DFT results

[PBE+D3(BJ)] HfSTe [P-6m2]: atomic volume = 24.5 A^3/atom
[GGA-PBE] titanium tungsten niobium silicide (TiW2NbSi4) [Pmm2]: mean density of states in a window of roughly ±0.2 eV centred on EF = 0.422 states/eV per atom
[PW91] A-type Y2O3 [P-3m1]: computed min. direct gap = 4.441 eV [measured: Y2O3 (Ia-3): band gap = 5.6 eV (approximate)]
[PET-MAD-S 1.6 (machine-learned potential)] ordered Zn0.4Hg0.6Se0.2Te0.8 [Imm2]: softest optical mode frequency at q = 0 (negative if unstable) = 23.07 cm^-1
[GGA-PBE] HfMoN2 [P-6m2] (remark: doubtful: it includes the strain energy of another functional's geometry): ΔHf = -0.87 eV/atom
[GGA-PBEsol] Ta2Al3C4 [P63/mmc]: atomic volume = 11.1 A^3/atom
[r²SCAN] indium gallium oxide (InGaO3) [R-3], +3.38% shear strain between [1-100] and [11-20]: average electron effective mass = 0.20 mₑ
[MACE-MPA-0 (machine-learned potential)] LaAsO3 [P2_1/m]: atomic volume = 14.6 A^3/atom
[GGA-PBEsol] intermetallic AgCuCoSn [Pmm2]: atomic volume = 14.6 A^3/atom
[rVV10] BAlP2 [P-4m2]: shear modulus (VRH average) = 76.54 GPa, E_VRH = 185.7 GPa, elastic constant C11 = 215.1 GPa, elastic constant C12 = 28.03 GPa, elastic constant C13 = 66.10 GPa
[PBE+D3(BJ)] VWS2Se2 [P3m1], on the lattice of TaWS2Se2: average distance from each atom to its closest neighbor = 2.440 Å, average distance from the V site to its 6 nearest neighbors = 2.437 Å
[GGA-PBE] nickel platinum silicide (NiPt3Si4) [Pm], +3% biaxial strain in the (100) plane: mean density of states in a window of roughly ±0.2 eV centred on EF = 0.331 states/eV per atom, E_strained − E_unstrained = 21.83 meV/atom, mean in-plane stress σ∥ (positive = tensile) = 7.285 GPa
[GGA-PBEsol] MgZn6O7 [C2/m]: atomic volume = 9.7 A^3/atom
[GGA-PBEsol] cobalt copper gallium antimonide (CoCuGaSb) [Pmc2_1]: atomic volume = 15.1 A^3/atom
[PET-OMAD-S (machine-learned potential)] titanium germanide (TiGe) [P6_3/mmc]: incompressibility = 89 GPa
[rev-vdW-DF2] ordered Zn2Sn0.5Si0.5O4 [I-4] (remark: doubtful: it includes the strain energy of another functional's geometry): ΔHf = -1.83 eV/atom
[PBE+D3(BJ)] SrAu2 [P6/mmm], -1% biaxial strain in the (0001) plane: softest optical mode frequency at q = 0 (negative if unstable) = 48.48 cm^-1
[MACE-MPA-0+D3(BJ) (machine-learned potential)] ordered In0.5Ga0.5S [R3m]: softest optical mode frequency at q = 0 (negative if unstable) = 65.60 cm^-1
[GGA-PBE] InGaAlP3 [Imm2], -1% biaxial strain in the (001) plane (remark: without LO-TO splitting): maximum zone-center phonon frequency (no LO-TO splitting) = 424 cm^-1
[PET-OMat-S+D3(BJ) (machine-learned potential)] aluminum gallium nitride (AlGa2N3) [Cmc2_1], +2.4% uniaxial strain along [010]: atomic volume = 11.3 A^3/atom
[CHGNet 0.3.0 (machine-learned potential)] 3C-Ag: shear modulus (VRH average) = 16.84 GPa, E_VRH = 46.95 GPa, elastic constant C11 = 87.54 GPa, elastic constant C12 = 66.95 GPa, elastic constant C44 = 23.42 GPa, isotropic Poisson ratio (VRH) = 0.394 [measured: shear modulus = 29 GPa (fcc), Young's modulus = 79 GPa (fcc), C11 = 119 GPa (single crystal), C12 = 93.4 GPa (fcc, 298 K), C44 = 45.5 GPa (cubic, single crystal, 298 K, adiabatic), Poisson's ratio = 0.38 (298 K)]
[GW (G0W0 from PBE)] niningerite (MgS): computed energy band gap = 4.23 eV
[MACE-MPA-0 (machine-learned potential)] copper indium selenide (CuInSe2) [Pmm2]: atomic volume = 25.4 A^3/atom [measured: CuInSe2 (I-42d): volume = 24.29 Å³/atom (diffraction)]
[PET-OMat-S+D3(BJ) (machine-learned potential)] PI3 [P6_3]: softest optical mode frequency at q = 0 (negative if unstable) = 31.45 cm^-1